At the HSEsol level, Mn5Si3O12 (Ia-3d) shows a volume of 10.1 Å³ per atom. When Mn5Si3O12 (Ia-3d) is measured, the volume is 10.40 Å³/atom (diffraction).
According to DFT-LDA, LaPdBi (F-43m) has a volume of 26.0 Å³ per atom.
According to revPBE+D3, monoclinic NbPt3 intermetallic (P2_1/m, monoclinic) has a volume of 15.2 Å³ per atom. As measured, NbPt3 (P21/m) has a volume of 15.35 Å³/atom (diffraction).
According to B3LYP, alpha-manganese sulfate has a volume of 12.6 Å³ per atom. When MnSO4 (Cmcm) is measured, the volume is 12.09 Å³/atom (diffraction).
At the vdW-DF-cx level, trigonal barium niobium oxide Ba5Nb4O15 (P-3m1, trigonal) shows a volume of 14.1 Å³ per atom. In the lab, it shows a volume of 14.28 Å³/atom (298 K, diffraction).
At the HSE06 hybrid DFT level, D019 YAl3 (P63/mmc) shows a volume of 19.7 Å³ per atom.
At the rVV10 level, apatite calcium fluoride phosphate shows a volume of 12.7 Å³ per atom. Experimentally, Ca5(PO4)3F (P63/m) has a volume of 12.52 Å³/atom (diffraction).
According to optB88-vdW, hexagonal lead tantalum selenide PbTaSe2 (P-6m2, hexagonal) has a volume of 24.9 Å³ per atom. Experimentally, it has a volume of 23.96 Å³/atom (diffraction).
According to r2SCAN0, orthorhombic thorium selenide Th2Se5 (Pbcn, orthorhombic) has a volume of 24.5 Å³ per atom. In the lab, Th2Se5 (Pbcn) shows a volume of 24.07 Å³/atom (diffraction).
At the LAK level, iridium (Ir) shows a volume of 14.6 Å³ per atom. In experiments on it, the volume is 14.15 Å³/atom (diffraction).
According to PBE0, FeB-type titanium monosilicide has a volume of 14.5 Å³ per atom.
At the PBE0 level, chalcopyrite silver indium telluride shows a volume of 34.1 Å³ per atom. Experimentally, it has a volume of 33.02 Å³/atom (diffraction).
According to r2SCAN+rVV10, tetragonal uranium tetraboride (UB4) (P4/mbm, tetragonal) has a volume of 10.0 Å³ per atom. Experimentally, it has a volume of 9.97 Å³/atom (diffraction).
At the r2SCAN+rVV10 level, Mn5Si3-type Zr5Si3 (P6_3/mcm, hexagonal) shows a volume of 19.2 Å³ per atom. When it is measured, the volume is 18.71 Å³/atom (diffraction).
According to vdW-DF-cx, α-arsenic telluride (C2/m, monoclinic) has a volume of 27.7 Å³ per atom. Experimentally, it has a volume of 28.35 Å³/atom (300 K, diffraction).
According to r2SCANh, monoclinic Tl2BiP2S7 (C2/c, monoclinic) has a volume of 26.6 Å³ per atom. Experiment gives it a volume of 25.30 Å³/atom (175 K, diffraction).